First-principles data

cubic AsAuCa2 [Fm-3m] / GGA-PBEsol / lattice constant a: 7.150 Å / density: 6.397 g/cm³ / mean distance to the nearest neighbour: 3.096 Å / shortest distance from Au to its first shell of neighbours: 3.096 Å / longest distance from Au to its first shell of neighbours: 3.096 Å
cubic CoMo [Pm-3m] / MACE-MPA-0 (machine-learned potential) (remark: not the ground state) / volume: 13.3 Å³ per atom
HfZr3N4 [P-3m1], P-3m1 order with 12% unlike pairs / GGA-PBE / calculated band gap: 0.00 eV
monoclinic Ni3PtSi4 [Pm] / GGA-PBEsol / lattice constant a: 5.193 Å / lattice constant b: 3.427 Å / lattice constant c: 5.671 Å / density: 7.955 g/cm³ / mean distance to the nearest neighbour: 2.300 Å / β of the conventional cell: 90.25 °
tetragonal SeW2 [P4/nmm] / LDA / density of states within about 0.2 eV of the Fermi level: 0.565 states/eV per atom
rhombohedral AlIn [R-3m], at p = 2 GPa / GGA-PBE / density of states within about 0.2 eV of the Fermi level: 0.431 states/eV per atom / mean Fermi velocity: 13.72 10⁵ m/s
fcc tantalum / r²SCAN (remark: doubtful: the cell is unstable against strain in DFT) / elastic constant C11: 127.8 GPa / elastic constant C12: 234.8 GPa / elastic constant C44: 83.49 GPa
BrClIn2, freestanding sheet, biaxial in-plane strain ε = +1% / r²SCAN (remark: doubtful) / electron affinity: 2.50 eV
rhombohedral Li2NbO6Ta [R3] / r²SCAN (remark: doubtful: it includes the strain energy of another functional's geometry) / formation energy: -2.80 eV per atom
MoReS6 [P4/m], at 6 GPa / RPBE+SOC / density of states within about 0.2 eV of the Fermi level: 0.339 states/eV per atom
orthorhombic B2FePd3 [Fmm2], in the FeNi3B2 lattice / LDA / density of states within about 0.2 eV of the Fermi level: 0.570 states/eV per atom / spin polarisation near the Fermi level: -19.76 % / largest spin moment on one atom: 1.192 μB
rhombohedral AgLiNbO6Ta [R3] / HSE06@PBE / calculated smallest direct gap: 4.301 eV
monoclinic GeO8Si3 [P2/m], in the ZrSi3O8 lattice / HSE06@PBE / calculated smallest direct gap: 4.265 eV
α-cesium lead bromide, under biaxial strain of +1% in the (111) plane / WC / calculated band gap: 1.66 eV
MgSiN2 [R3m], +3% biaxial strain in the (0001) plane / SevenNet-0 (machine-learned potential) / energy relative to the unstrained cell: 20.25 meV/atom / mean in-plane stress, positive in tension: 9.350 GPa
monoclinic Hf2Li6O7 [C2/c], under biaxial strain of -3% in the (001) plane / GGA-PBE / mean electron effective mass: 0.80 electron masses
rhombohedral Cr2MoN5Ti2 [R3m] / GGA-PBEsol / density of states within about 0.2 eV of the Fermi level: 0.354 states/eV per atom / spin polarisation near the Fermi level: -22.27 % / largest spin moment on one atom: 2.314 μB
C14 ScFe2 [P63/mmc] / LDA / net magnetic moment: 0.89 μB per atom [experiment: net moment 0.967 μB/atom (at 4.2 K, by magnetometry)]
hexagonal ferric chloride [P63/mcm] / rev-vdW-DF2 / lattice constant a: 5.914 Å / lattice constant c: 5.541 Å / density: 3.209 g/cm³ / mean distance to the nearest neighbour: 2.253 Å [experiment: FeCl3 (molysite, R-3): density 2.9 g/cm³ (measured specific gravity)]
hexagonal N2TaZr [P-6m2] / SevenNet-0 (machine-learned potential) / volume: 13.5 Å³ per atom
orthorhombic CdTe2Zn [Pmc21] / GGA-PBE / lowest optical phonon at the zone centre (negative if imaginary): 32.01 cm⁻¹
cubic perovskite potassium magnesium fluoride / LDA (remark: doubtful) / hole mass (harmonic mean over directions): 2.670 m_e
IMgPZn, freestanding sheet, uniaxial strain of +2% in the sheet plane, transverse to the shortest primitive vector / LDA / mean distance to the nearest neighbour: 2.472 Å / height between the outermost atoms: 4.034 Å / shortest distance from I to its first shell of neighbours: 2.848 Å / longest distance from I to its first shell of neighbours: 2.858 Å / transverse strain in the plane: -0.722 %
MoSeTe [P63mc], at 2 GPa / GW (G0W0@LDA) (remark: doubtful) / calculated band gap: 0.55 eV
trigonal Al2GaInN4 [P3m1] / GW (G0W0@PBEsol) / calculated smallest direct gap: 2.327 eV
wolframite-type scandium tantalate [P2/c], uniaxial [100] strain of -1.5% / PET-OMat-S (machine-learned potential) / volume: 11.9 Å³ per atom
cubic AgBr6K2Sb [Fm-3m] / SevenNet-l3i5 (machine-learned potential) / volume: 35.6 Å³ per atom
cubic Ba2O6PbZr [Fm-3m], +1.5% biaxial strain in (111), no Poisson relaxation / PBE0@PBE / calculated band gap: 4.29 eV
D023 Pd3Tl, under biaxial strain of +1% in the (110) plane / GGA-PBEsol / strain normal to the (110) plane: -1.127 %
trigonal B2NP [P3m1] / GGA-PBE / mean electron effective mass: 0.42 electron masses
tetragonal Ge3Si [P-4m2] / GFN1-xTB (tight binding) / lowest optical phonon at the zone centre (negative if imaginary): 60.47 cm⁻¹
PtSe4Sn, freestanding sheet, biaxial in-plane strain ε = -2% / GGA-PBEsol / mean distance to the nearest neighbour: 2.525 Å / height between the outermost atoms: 3.064 Å / shortest distance from Se to its first shell of neighbours: 2.496 Å / longest distance from Se to its first shell of neighbours: 2.679 Å